Calculated properties

compound & space group & method & remark & result & observed \\
\hline
marcasite-type OsP2 & - & MS2 & - & unit-cell parameter a 5.088 Å; b lattice parameter 5.896 Å; c 2.914 Å & a = 5.101, b = 5.902, c = 2.918 Å (on the paper's own axes) \\
perovskite HoCoO3 & - & vdW-DF-cx & - & unit-cell parameter a 5.443 Å; b lattice parameter 7.298 Å; c 5.053 Å & a = 5.416, b = 7.375, c = 5.144 Å (diffraction, on the paper's own axes) \\
CsCl-type ScRu & - & BEEF-vdW & - & unit-cell parameter a 3.217 Å & a = 3.203 Å (CsCl type) \\
kagome Fe3Sn2 & No. 166 & r2SCAN0 & - & unit-cell parameter a 5.405 Å; c 20.660 Å & a = 5.34, c = 19.8 Å \\
α-V2O5 & - & revPBE & it relaxed far from the starting structure & unit-cell parameter a 3.602 Å; b lattice parameter 11.414 Å; c 6.743 Å & a = 3.564, b = 11.512, c = 4.368 Å (292 K, diffraction, on the paper's own axes) \\
tetragonal zircon BiVO4 & I41/amd & GGA-PBEsol & - & unit-cell parameter a 7.303 Å; c 6.405 Å & a = 7.3, c = 6.457 Å (zircon) \\
Sr(N3)2 & Fddd & LDA & - & unit-cell parameter a 6.007 Å; b lattice parameter 11.369 Å; c 11.301 Å & a = 6.12, b = 11.546, c = 11.826 Å (single crystal, single-crystal X-ray diffraction, on the paper's own axes) \\
Ba4Ge3S9Cl2 & No. 173 & BLYP & - & unit-cell parameter a 10.272 Å; c 12.437 Å & a = 9.82, c = 12.054 Å (hexagonal) \\
CsTi3Bi5 & P6/mmm & rVV10 & - & unit-cell parameter a 5.866 Å; c 9.421 Å & - \\
LuIr2 & No. 227 & LAK & - & unit-cell parameter a 7.524 Å & a = 7.453 Å (diffraction) \\
tetragonal Nb5Ge3 & - & RPBE & - & unit-cell parameter a 10.272 Å; c 5.195 Å & a = 10.146, c = 5.136 Å (W5Si3 type) \\
NaB3O5 & No. 14 & HSE & - & unit-cell parameter a 9.105 Å; b lattice parameter 11.045 Å; c 12.102 Å; angle between the a and c axes 90.99 deg & - \\
ThSi2-type BaGe2 & I41/amd & r2SCAN+rVV10 & - & unit-cell parameter a 4.761 Å; c 14.657 Å & a = 4.755, c = 14.731 Å (diffraction) \\
AlB2-type HfB2 & - & revTPSS & - & unit-cell parameter a 3.130 Å; c 3.452 Å & a = 3.141 Å (hexagonal) \\
LiAl(PO4)(OH) & No. 2 & r2SCAN+rVV10 & - & unit-cell parameter a 5.015 Å; b lattice parameter 5.178 Å; c 7.008 Å; unit-cell parameter α 106.55 deg; angle between the a and c axes 109.36 deg; unit cell angle ∠(a, b) 97.93 deg & a = 5.18, b = 7.15, c = 5.04 Å (triclinic montebrasite, structure determination from earlier work, on the paper's own axes) \\
cubic Co3O4 & - & GGA-PBEsol & - & unit-cell parameter a 7.984 Å & a = 8.08 Å (spinel) \\
tetragonal Cr5Si3 & - & r²SCAN & - & unit-cell parameter a 9.175 Å; c 4.640 Å & a = 9.17, c = 4.636 Å (tetragonal, X-ray diffraction) \\
delta-TaN & - & vdW-DF-cx & - & unit-cell parameter a 4.386 Å & a = 4.336 Å (δ, fcc) \\
Pb3(B3O7)(NO3) & No. 62 & r2SCANh & - & unit-cell parameter a 10.367 Å; b lattice parameter 7.958 Å; c 11.164 Å & a = 10.348, b = 7.891, c = 11.212 Å (293 K, diffraction, on the paper's own axes) \\
beta-CdP2 & P43212 & r2SCAN0 & - & unit-cell parameter a 5.300 Å; c 19.778 Å & a = 5.29, c = 19.74 Å (tetragonal, ZnP2 type) \\
skutterudite LaRu4P12 & - & GGA-PBE & - & unit-cell parameter a 8.109 Å & a = 8.06 Å (filled skutterudite) \\
α-MnS & Fm-3m & r2SCAN+rVV10 & - & unit-cell parameter a 5.146 Å & a = 5.223 Å (α, B1, above Néel temperature) \\
γ-Sn3N4 & - & r²SCAN & - & unit-cell parameter a 9.045 Å & a = 9.033 Å (powder X-ray diffraction) \\
perovskite CsCaCl3 & - & optB88-vdW & - & unit-cell parameter a 5.373 Å & a = 5.399 Å (cubic perovskite, 260 K, neutron powder diffraction) \\
alpha-NbO2 & - & r2SCAN+D3 & - & unit-cell parameter a 13.694 Å; c 5.978 Å & a = 13.71, c = 5.985 Å (tetragonal, superstructure cell of rutile type) \\
GdRh & No. 221 & HSE06+D3 & - & unit-cell parameter a 3.386 Å & a = 3.44 Å (CsCl type) \\
LuCd4O(BO3)3 & No. 8 & vdW-DF2 & - & unit-cell parameter a 8.117 Å; b lattice parameter 16.165 Å; c 3.542 Å; angle between the a and c axes 99.99 deg & - \\
CdSiP2 & No. 122 & vdW-DF3-opt2 & - & unit-cell parameter a 5.681 Å; c 10.533 Å & a = 5.678 Å \\
stannite Cu2CdSnSe4 & No. 121 & r²SCAN & - & unit-cell parameter a 5.848 Å; c 11.473 Å & a = 5.829, c = 11.404 Å (stannite, ceramic, 300 K, powder XRD) \\
delafossite CuInO2 & No. 166 & r2SCAN+D3 & - & unit-cell parameter a 3.292 Å; c 17.301 Å & a = 3.29, c = 17.39 Å (3-layer polytype, powder) \\
NbAu2 & P6/mmm & r2SCAN+rVV10 & - & unit-cell parameter a 4.642 Å; c 2.733 Å & a = 4.61, c = 2.72 Å (diffraction) \\
alpha-MoSi2 & - & GGA-PBEsol & - & unit-cell parameter a 3.192 Å; c 7.823 Å & a = 3.19, c = 7.83 Å (C11b) \\